{"formula": "InLiS2 (11-20) surface", "sg": "R3m, #160", "case": "3.8 Å thick layer", "xc": "HSE06@PBE", "ionization energy [eV]": 7.1}
{"formula": "NbTiO4", "case": "(100) film, thickness ≈ 10 Å, indexed as {110} in the underlying tetragonal cell, Se substituted for the outermost O", "xc": "PBEsol", "work function [eV]": 5.1}
{"formula": "SiGe", "sg": "R3m, #160", "case": "+2.4% biaxial epitaxial strain on (0001), i.e. {111} referred to the cubic parent cell", "xc": "r2SCAN", "computed widest gap near the Fermi level [eV]": 0.288, "computed gap between filled and empty levels [eV]": 0.288, "expt.": "Si0.5Ge0.5 (alloy, amorphous): optical gap 1.45 eV (film, hydrogenated a-Si,Ge:H, about 50 at.% Ge, glow discharge, Tauc plot)"}
{"formula": "trigonal Se", "sg": "P3221, #154", "case": "arsenic substitutional, 1 in every 27 substituted", "xc": "LDA", "remark": "doubtful: it relaxed to a cell whose proportions differ from the given one's by over 8%", "substitution energy [eV]": 0.1}
{"formula": "TaKO3", "sg": "Pm-3m, #221", "xc": "PBEsol", "volume [Å³/atom]": 13, "expt.": "volume 12.69 Å³/atom (298 K, diffraction)"}
{"formula": "Ba2N", "sg": "R-3m, #166", "xc": "r2SCAN+D3(BJ)", "density of states within about 0.4 eV of the Fermi level [states/eV per atom]": 0.473}
{"formula": "TiSi3O8", "sg": "P3m1, #156", "xc": "optB88-vdW", "remark": "doubtful", "mean electron effective mass [m_e]": 4.39}
{"formula": "Ti2TaW3", "sg": "P3m1", "xc": "PET-OMAD-S (machine-learned potential)", "elastic constant C44 [GPa]": 62.42, "Poisson's ratio (Hill average)": 0.366, "longitudinal speed of sound in a polycrystal [km/s]": 4.389, "transverse speed of sound in a polycrystal [km/s]": 2.018, "elastic Debye temperature [K]": 268.7}
{"formula": "Cu3Co", "sg": "Pm-3m, #221", "xc": "PBEsol", "remark": "without LO-TO splitting", "highest zone-center phonon frequency [cm-1]": 265}
{"formula": "TiZrSe4", "case": "niobium on the titanium site in a sheet, dopant: Nb, 25%", "xc": "PBE", "height between the outermost atoms [Å]": 3.231, "mean distance from the doped site to its 6 nearest neighbours [Å]": 2.620, "change in area per atom [%]": -0.562}
{"formula": "Au2MnBa (110) surface", "sg": "P4/mmm, #123", "case": "4.9 Å thick layer", "xc": "RPBE", "remark": "doubtful: it includes the strain energy of another functional's geometry", "surface energy [J/m2]": 0.2}
{"formula": "SnGe3O8", "sg": "Immm, #71", "xc": "HSE06", "computed widest gap near the Fermi level [eV]": 3.053, "computed gap between filled and empty levels [eV]": 3.053}
{"formula": "SnIn3Au2", "sg": "R-3m, #166", "case": "cadmium on the gold site (next to 5 In and 3 Sn), dopant: Cd, 8.33%", "xc": "LDA", "density of states within about 0.4 eV of the Fermi level [states/eV per atom]": 0.334}
{"formula": "Y2Bi2Se3Te3", "sg": "Cm", "case": "sheet, 1 layer", "xc": "r2SCAN+rVV10", "remark": "doubtful", "ionization energy [eV]": 5.3}
{"formula": "GeSi3C3Sn", "sg": "R3m", "case": "(11-20) surface, 8.4 Å film", "xc": "PBEsol", "mean distance to the nearest neighbour [Å]": 1.951, "distance between the film's outermost nuclei [Å]": 8.680, "shortest distance between two atoms [Å]": 1.766}
{"formula": "Al4GaP5", "sg": "Cm, #8", "case": "neutral missing aluminum atom (site 3 of 4), 30-atom host supercell", "xc": "PBE", "mean outward shift of the defect site's first shell of neighbours [Å]": -0.072, "largest shift of a host atom [Å]": 0.114}